First-principles data

LaYAlGaO₆ (R3), +3% biaxial strain in the (0001) plane by PBE0@PBE => computed band gap 6.1 eV
Hg₃Bi₂S₂Cl₈ (C2/m), -3% biaxial strain in the (001) plane by DFT (LDA) => computed band gap 2.9 eV [lab value: unstrained Hg3Bi2S2Cl8 (C2/m): band gap = 3.26 eV (optical measurement)]